DFT results

When LiBO2 (P21/c) is measured, the volume is 9.26 Å³/atom (diffraction). DFT-HSE06 predicts that LiBO2 in Ima2 has a volume of 7.7 Å³/atom. DFT-r2SCAN predicts that orthorhombic La3CuGe2 in Pnma has a volume of 26.9 Å³/atom. DFT-r2SCAN gives kyanite-type Al2GeO5 in P-1 a volume of 9.7 Å³/atom. As measured, LaF3 (P-3c1) has a volume of 13.74 Å³/atom (diffraction). DFT-r2SCAN predicts that orthorhombic LaF3 (lanthanum(III) fluoride) in Pmmn has a volume of 12.7 Å³/atom.